Simulation summary

* Ta4Si3C (space group Pm-3m): MACE-MPA-0 (machine-learned potential) volume 14.8 Å³ per atom
* NbSbF (space group R3m, rhombohedral): PET-MAD-S 1.6 (machine-learned potential) volume 19.8 Å³ per atom
* Al4PN2As (space group Amm2, orthorhombic): GGA-PBE volume 15.6 Å³ per atom
* Al4PAs3 (space group Cm, monoclinic): GGA-PBEsol volume 22.3 Å³ per atom
* AgCa (space group P4/mmm, tetragonal): GGA-PBE volume 25.8 Å³ per atom [measured: AgCa (Cmcm): volume = 27.05 Å³/atom (diffraction)]
* SnTiCaSrO6 (space group I-4, tetragonal): MACE-MPA-0 (machine-learned potential) volume 12.6 Å³ per atom
* Si2GeC (space group P-4m2, tetragonal): PET-OMat-S (machine-learned potential) volume 15.3 Å³ per atom
* Al3AsP2 (space group Cmc21, orthorhombic): r²SCAN+D3(BJ)-ATM volume 21.1 Å³ per atom